NiGeRuO5 [Pnma] was studied in r2SCAN+U, where its enthalpy of formation equals -1.39 eV atom⁻¹. Co$_{20}$Ni$_3$B$_6$ [Fm$\bar{3}$m] was studied in r2SCAN meta-GGA, where its enthalpy of formation equals -0.07 eV atom⁻¹. CuScO [R-3m] was studied in r2SCAN meta-GGA, where its enthalpy of formation equals -1.91 eV atom⁻¹. Within r2SCAN+rVV10, AlTaWO$_7$ [P2$_1$] is found to have an enthalpy of formation of -2.83 eV atom⁻¹. Within r2SCAN meta-GGA, PtTi$_2$O$_6$ [P$\bar{3}$1m] is found to have an enthalpy of formation of -2.33 eV atom⁻¹. Within r2SCAN meta-GGA, SrZn$_2$AsP [I4mm] is found to have an enthalpy of formation of -0.74 eV atom⁻¹. Fe$_3$GeO$_6$ [Cm] was studied in r2SCAN+U, where its enthalpy of formation equals -1.68 eV atom⁻¹. Hf$_3$VRu$_8$Ge$_4$ [Pm$\bar{3}$m] was studied in DFT (PBEsol), where its enthalpy of formation equals -0.57 eV atom⁻¹. SrLaCuN2 [C2/m] was studied in r2SCAN meta-GGA, where its enthalpy of formation equals -0.96 eV atom⁻¹. Mg5B2 [R-3m] was studied in r2SCAN meta-GGA, where its enthalpy of formation equals 0.14 eV atom⁻¹. Ag5SbPON [P1] was studied in r2SCAN+rVV10, where its enthalpy of formation equals -0.36 eV atom⁻¹. Within r2SCAN+U, SrCo$_3$O$_6$ [C2] is found to have an enthalpy of formation of -1.62 eV atom⁻¹. MnIrB [Pmc2$_1$] was studied in r2SCAN meta-GGA, where its enthalpy of formation equals -0.41 eV atom⁻¹. Cu$_3$AlAs$_2$ [P31m] was studied in r2SCAN+rVV10, where its enthalpy of formation equals -0.12 eV atom⁻¹. Within r2SCAN meta-GGA, B2 ScPt [Pm$\bar{3}$m] is found to have an enthalpy of formation of -1.31 eV atom⁻¹. In the lab, it shows a formation enthalpy of -209.6 kJ/mol. TaSe [P1] was studied in r2SCAN+rVV10, where its enthalpy of formation equals -0.73 eV atom⁻¹. Within r2SCAN meta-GGA, NaMgScWO$_6$ [R3] is found to have an enthalpy of formation of -2.84 eV atom⁻¹. Within r2SCAN meta-GGA, Co7Ni [Fm-3m] is found to have an enthalpy of formation of 0.01 eV atom⁻¹. Sc$_3$InSe$_4$ [Pm] was studied in r2SCAN+rVV10, where its enthalpy of formation equals -1.71 eV atom⁻¹. Within r2SCAN meta-GGA, Li2BeSi3 [I-42d] is found to have an enthalpy of formation of -0.04 eV atom⁻¹. WSi [P$\bar{6}$m2] was studied in r2SCAN meta-GGA, where its enthalpy of formation equals -0.04 eV atom⁻¹. SrAgTiNbO$_6$ [I$\bar{4}$] was studied in r2SCAN meta-GGA, where its enthalpy of formation equals -2.75 eV atom⁻¹. Zr$_2$PON [P3m1] was studied in r2SCAN+rVV10, where its enthalpy of formation equals -2.25 eV atom⁻¹. Within r2SCAN+rVV10, Zn$_3$HfS$_5$ [Pmn2$_1$] is found to have an enthalpy of formation of -1.23 eV atom⁻¹. PrCoH [I41/amd] was studied in r2SCAN meta-GGA, where its enthalpy of formation equals -0.22 eV atom⁻¹. BiFe$_2$CrO$_6$ [R3] was studied in r2SCAN+U, where its enthalpy of formation equals -1.71 eV atom⁻¹. Within r2SCAN+rVV10, Ru2IrO7 [P21/c] is found to have an enthalpy of formation of -1.02 eV atom⁻¹. Within r2SCAN meta-GGA, Fe3GeH [Pm-3m] is found to have an enthalpy of formation of 0.00 eV atom⁻¹. Within r2SCAN meta-GGA, WSi3 [Pmma] is found to have an enthalpy of formation of -0.13 eV atom⁻¹. Within r2SCAN meta-GGA, Zn$_2$WO$_5$ [P2$_1$2$_1$2] is found to have an enthalpy of formation of -1.92 eV atom⁻¹. Within r2SCAN meta-GGA, TaRhZn [P4/nmm] is found to have an enthalpy of formation of -0.40 eV atom⁻¹. TiTaN3 [Ibca] was studied in r2SCANh, where its enthalpy of formation equals -1.46 eV atom⁻¹.